Computed values

Calculations on Pt2Cu3Au3 [P2/m] with DFT (r2SCAN) yield a mean atomic volume of 15 A^3/atom.

With PET-OMat-S (machine-learned potential), we obtain for tetragonal CrCo₄Ga₃ [P4/mmm] (at 16 GPa) a mean atomic volume of 11 A^3/atom.

Calculations on trigonal Sr₃Ag₂Zn₂P₄ [P3̄m1] with PET-OMAD-S (machine-learned potential) yield a mean atomic volume of 22 A^3/atom.

With MACE-MPA-0 (machine-learned potential), we obtain for monoclinic Sr₂CuSb₂O₈ [C2/m] a mean atomic volume of 18 A^3/atom.

With DFT (r2SCAN), we obtain for monoclinic RbKGe₂H₆ [Pm] a mean atomic volume of 18 A^3/atom.

Calculations on monoclinic In₆CN₂ [C2/m] with vdW-DF3-opt1 yield a mean atomic volume of 17 A^3/atom.

Calculations on orthorhombic Ru₄Pt [Immm] with PET-OMat-S (machine-learned potential) yield a mean atomic volume of 14 A^3/atom.

Calculations on rhombohedral Ti₄IrNi₃ [R3̄m] (+0.8% biaxial strain in the (0001) plane) with PET-OMat-S (machine-learned potential) yield a mean atomic volume of 14 A^3/atom.

With DFT (PBEsol), we obtain for monoclinic NiAl₂ [C2/m] (+1.5% biaxial strain in the (100) plane) a mean atomic volume of 14 A^3/atom.

Calculations on tetragonal TaNb₆ [I4/mmm] (+1.6% biaxial strain in the (001) plane) with hybrid DFT (HSE06) yield a mean atomic volume of 18 A^3/atom.

Calculations on tetragonal NiSnN₂ [I4̄2d] with MACE-MPA-0 (machine-learned potential) yield a mean atomic volume of 13 A^3/atom.

With DFT (LDA), we obtain for SiC [P-4m2] a mean atomic volume of 10 A^3/atom. When SiC (R3m) is measured, the volume is 10.35 Å³/atom (diffraction).

With DFT (PBEsol), we obtain for rhombohedral BaIrRh₂In₄ [R3̄m] (+3% biaxial strain in the (11-20) plane) a mean atomic volume of 23 A^3/atom.

Calculations on ZrVCu2Sn4 [P4mm] with PET-OMat-S (machine-learned potential) yield a mean atomic volume of 19 A^3/atom.

Calculations on Tl5Br4I [C2/m] (-1.5% biaxial strain in the (001) plane) with PET-OMAD-S (machine-learned potential) yield a mean atomic volume of 36 A^3/atom.

With DFT (r2SCAN), we obtain for orthorhombic ZrTi₂C [Cmmm] a mean atomic volume of 16 A^3/atom.

With DFT (PBEsol), we obtain for monoclinic SnHg₅S₃TeSe₂ [Cm] a mean atomic volume of 24 A^3/atom.

With rVV10, we obtain for C3H5N9 [P-1] (-1.5% biaxial strain in the (001) plane) a mean atomic volume of 10 A^3/atom. Measurements on unstrained C3H5N9 (P-1) find a volume of 9.92 Å³/atom (150 K, diffraction).

Calculations on hexagonal NbTe₂ [P6̄m2] (-3% uniaxial strain along [1-100]) with r2SCAN+D3(BJ) yield a mean atomic volume of 26 A^3/atom. When unstrained NbTe2 (C2/m) is measured, the volume is 26.20 Å³/atom (diffraction).

With GFN1-xTB (tight binding), we obtain for AlW8 [I4/mmm] a mean atomic volume of 17 A^3/atom.

With DFT (r2SCAN), we obtain for Ir3Ge7-type Mo₃Sb₇ (+1% uniaxial strain along [001]) a mean atomic volume of 22 A^3/atom.

Calculations on tetragonal IrGa₄Al [I4/mcm] (-3.6% biaxial strain in the (001) plane) with DFT (PBEsol) yield a mean atomic volume of 16 A^3/atom.

Calculations on tetragonal Ag₂MnSiS₄ [I4̄2m] (spins parallel) with DFT (LDA) yield a mean atomic volume of 20 A^3/atom.

Calculations on hexagonal Zr₂NiSbP [P6₃/mmc] with DFT (r2SCAN) yield a mean atomic volume of 18 A^3/atom.